Calculated properties

DFT-PBEsol gives LaSO3Cl in P21/m a low-frequency dielectric constant of 9.2.
DFT (r2SCAN) predicts that Na<sub>3</sub>PSe<sub>3</sub>S in R3m has a low-frequency dielectric constant of 10.7.
DFT (r2SCAN) predicts that 2H-CuYO<sub>2</sub> in P6<sub>3</sub>/mmc (+1% biaxial strain in (0001), no Poisson relaxation) has a low-frequency dielectric constant of 10.8.
DFT-PBEsol gives KNaMg2As2 in P4mm (remark: doubtful) a low-frequency dielectric constant of 15.7.
DFT (r2SCAN) predicts that MgZn2In2O6 in R3m (-1% biaxial strain in the (11-20) plane) has a low-frequency dielectric constant of 12.0.
DFT-PBEsol gives SiPtO<sub>4</sub> in I4<sub>1</sub>md (remark: doubtful) a low-frequency dielectric constant of 13.8.
DFT-PBEsol gives ordered Ga<sub>0.5</sub>Al<sub>0.5</sub>P<sub>0.75</sub>Sb<sub>0.25</sub> in Cm (remark: doubtful) a low-frequency dielectric constant of 12.9.
AM05 gives spinel Mg<sub>2</sub>SiO<sub>4</sub> (-3.6% equibiaxial strain in (001)) a low-frequency dielectric constant of 7.6. Experiment gives unstrained Mg2SiO4 (forsterite, Pnma) a static permittivity of 6.2 (298 K).
DFT-PBEsol predicts that ordered Cs<sub>0.5</sub>Rb<sub>1.5</sub>N<sub>3</sub>I in P4 has a low-frequency dielectric constant of 6.8.
r²SCAN+D3(BJ) predicts that LaAcK<sub>2</sub>S<sub>4</sub> in P2/m has a low-frequency dielectric constant of 11.3.
DFT (r2SCAN) gives AgKRbAs in P2<sub>1</sub>/m a low-frequency dielectric constant of 10.4.
DFT-PBEsol gives ZrCa<sub>6</sub>O<sub>8</sub> in Fm-3m a low-frequency dielectric constant of 14.1.
r²SCAN+D3(BJ) gives cubic ScF<sub>3</sub> a low-frequency dielectric constant of 7.4.
DFT-PBEsol predicts that InAcLi<sub>2</sub>Se<sub>3</sub>S in Cm has a low-frequency dielectric constant of 15.4.
DFT (r2SCAN) gives Na3ScP2O8 in C2/m a low-frequency dielectric constant of 13.7.
DFT-PBEsol gives CdBeSi<sub>2</sub>As<sub>4</sub> in I-4 (remark: doubtful) a low-frequency dielectric constant of 14.1.
DFT (r2SCAN) gives ZnIn2HfO6 in R3 (on the lattice of ZnIn2GeO6) a low-frequency dielectric constant of 12.9.
DFT (r2SCAN) predicts that MgHg2Zn3S6 in Cm has a low-frequency dielectric constant of 10.9.
DFT-PBEsol predicts that RbFr<sub>2</sub>H<sub>3</sub> in I4/mmm (-3% biaxial strain in (100), no Poisson relaxation) has a low-frequency dielectric constant of 10.8.
DFT-PBEsol gives GaS in Pnnm (under uniaxial strain of -1% in the [100] direction) a low-frequency dielectric constant of 11.4. In experiments on unstrained GaS (P63/mmc), the static permittivity is 8.63 (average over crystal directions).
DFT (r2SCAN) gives Cs2NaRhCl6 in Fm-3m a low-frequency dielectric constant of 6.5.
DFT-PBEsol gives ZrCaO<sub>3</sub> in R3c a low-frequency dielectric constant of 22.9. In the lab, ZrCaO3 (Pnma) shows a static permittivity of 28 (ceramic, 293 K, at 5 GHz).
DFT (r2SCAN) predicts that Sc<sub>2</sub>LuF<sub>9</sub> in R-3 has a low-frequency dielectric constant of 22.0.
DFT-PBEsol predicts that Li2NbPO6 in R-3 has a low-frequency dielectric constant of 66.3.
DFT (r2SCAN) gives TiAg<sub>3</sub>LiSe<sub>3</sub>S in R3m a low-frequency dielectric constant of 15.1.
r²SCAN+D3(BJ)-ATM predicts that ordered Cd<sub>0.4</sub>Zn<sub>0.6</sub>S<sub>0.6</sub>Se<sub>0.4</sub> in Imm2 has a low-frequency dielectric constant of 9.2.
DFT (r2SCAN) gives PdSrH<sub>4</sub> in Immm (+3% [001]/[100] shear strain) a low-frequency dielectric constant of 11.4.
DFT-PBEsol gives Au2ZnSnS3Se in P1 (remark: doubtful) a low-frequency dielectric constant of 16.8.
DFT-PBEsol gives AuBa<sub>2</sub>P in Fm-3m (+0.75% equibiaxial strain in (111)) (remark: doubtful) a low-frequency dielectric constant of 38.7.
DFT-PBEsol gives AgScSeTe in R-3m (under 1 GPa) (remark: doubtful) a low-frequency dielectric constant of 25.3.
DFT-PBEsol gives Li2YScS4 in P2/m a low-frequency dielectric constant of 20.0.
DFT (r2SCAN) predicts that Al<sub>4</sub>In<sub>3</sub>P<sub>7</sub> in R3m has a low-frequency dielectric constant of 10.6.